Simulation summary

Q: What does PET-OMAD-S (machine-learned potential) give for orthorhombic Sr4AgAuO6 in Cmcm, orthorhombic (at 20 GPa)?
A: The atomic volume is 13.0 Å^3/atom.

Task: estimate the HSE result for cubic MnCo2Sn in Fm-3m, cubic (under biaxial strain of +1.5% in the (111) plane, other dimensions fixed).
Answer: magnetic moment per atom 1.58 μB per atom
When unstrained MnCo2Sn (Fm-3m) is measured, the saturation moment per atom is 1.27 μB (saturation magnetisation).